optB88-vdW gives a sheet of WMoSe4 (space group Cm) (2 layers) a calculated smallest direct gap of 1.371 eV. In the lab, bulk WMoSe4 (alloy, P63/mmc) shows a smallest direct gap of 1.56 eV (optical absorption at room temperature).

PBEsol predicts that Ga2AlPAs2 (space group I-4m2) has a lattice constant a of 3.954 Å, a lattice constant c of 16.78 Å, a density of 4.395 g/cm³, a mean distance to the nearest neighbour of 2.412 Å and a shortest distance between two atoms of 2.380 Å.

PBE+D3(BJ) gives a neutral H interstitial in Se (space group P3121) (27-atom cell) a largest shift of a host atom of 0.306 Å.

PBEsol gives YScV2Si4S4 (space group I4mm) a density of 4.225 g/cm³, a mean distance to the nearest neighbour of 2.523 Å, a lattice constant a of 4.892 Å, a lattice constant c of 15.65 Å, a mean distance from Sc to its 9 nearest neighbours of 2.771 Å and a mean distance from Y to its 9 nearest neighbours of 2.780 Å.

MACE-MPA-0+D3(BJ) (machine-learned potential) gives Ga3ScAl2N6(10-10) (space group P31m) (9.7 Å thick film) a surface energy of 2.20 J/m2.

revPBE gives a sheet of GeBiSbSe4 (remark: doubtful) an ionization energy of 5.38 eV.

r2SCAN gives a neutral S monovacancy (VS) (site 2 of 3) in TiMoS3Te (space group P3m1) (supercell size: 24 atoms) (remark: doubtful) a net spin moment of the cell of 0.001 μB.

rSCAN gives the (001) surface of diamond cubic Si (space group Fd-3m) (21.7 Å film, hydrogen-capped) an ionization energy of 4.99 eV.